CdYSn₂ (space group #123)
functional: HSE06
remark: without LO-TO splitting
highest-frequency Γ mode without LO–TO splitting: 172 1/cm

phosphorus trifluoride (space group #40), at a pressure of 0.5 GPa
functional: LDA
remark: without LO-TO splitting
highest-frequency Γ mode without LO–TO splitting: 831 1/cm

Hf4Al2CB (space group P-3m1)
functional: PBEsol
room-temperature resistivity: 37.8 μΩ cm

BaPtP₂ (space group #10)
functional: PBEsol
ΔH_f: -0.95 eV per atom

MgCdZn2S4 (space group I-42m), -0.75% uniaxial strain along [110]
functional: r²SCAN
lowest Γ-point phonon frequency excluding acoustic modes (imaginary reported as negative): 76.13 1/cm
ε_∞ (isotropic average): 4.976
directionally averaged long-wavelength refractive index: 2.231

W₂Al (space group #164)
functional: r2SCAN+rVV10
density of states within about 0.2 eV of the Fermi energy: 0.465 states/eV per atom
mean Fermi speed: 6.280 10⁵ m/s

alpha-rhombohedral boron
functional: HSE06
atomic volume: 7.2 Å^3/atom
experiment: volume 7.32 Å³/atom (diffraction)

zinc silicate (space group #121), -0.5% uniaxial deformation along [001]
functional: HSE06
calculated E_gap: 4.59 eV
experiment: unstrained Zn2SiO4 (willemite, R-3): band gap 5.4 eV